{"compound": "TaZr3C4", "space_group": "#221", "method": "r2SCAN", "density of electronic states g(E) within roughly 0.4 eV on either side of the Fermi level [states/eV per atom]": 0.191}
{"compound": "Mg3Be", "space_group": "P63/mmc", "method": "PBEsol", "density of electronic states g(E) within roughly 0.4 eV on either side of the Fermi level [states/eV per atom]": 0.323, "Hill shear modulus [GPa]": 25.54, "E_VRH [GPa]": 65.17, "elastic stiffness coefficient c11 [GPa]": 81.20, "elastic stiffness coefficient c12 [GPa]": 32.39, "elastic stiffness coefficient c13 [GPa]": 27.88}
{"compound": "SnZnPt6", "space_group": "#225", "method": "revTPSS", "density of electronic states g(E) within roughly 0.4 eV on either side of the Fermi level [states/eV per atom]": 0.584}
{"compound": "A7 Sb", "method": "PBEsol", "remark": "doubtful", "density of electronic states g(E) within roughly 0.4 eV on either side of the Fermi level [states/eV per atom]": 0.184}
{"compound": "bcc Nb", "method": "r2SCAN", "density of electronic states g(E) within roughly 0.4 eV on either side of the Fermi level [states/eV per atom]": 1.345, "ħω_p (directional average) [eV]": 9.281, "orientationally averaged ρλ figure of merit [10⁻¹⁶ Ω m²]": 3.959, "observed": "plasma energy 7.91 eV (from infrared Drude fit, optical), product of resistivity and mean free path 3.7 10⁻¹⁶ Ω m² (the empirical constant of Goodman and Kuhn)"}
{"compound": "fcc Ca", "space_group": "#225", "method": "r²SCAN+rVV10", "remark": "doubtful: the average over energy may be far from the value at the Fermi level itself, and can even change the other way", "density of electronic states g(E) within roughly 0.4 eV on either side of the Fermi level [states/eV per atom]": 1.030}
{"compound": "rock-salt TiC", "space_group": "#225", "method": "SCAN", "density of electronic states g(E) within roughly 0.4 eV on either side of the Fermi level [states/eV per atom]": 0.139}
{"compound": "body-centered cubic V", "method": "PBE", "density of electronic states g(E) within roughly 0.4 eV on either side of the Fermi level [states/eV per atom]": 1.587}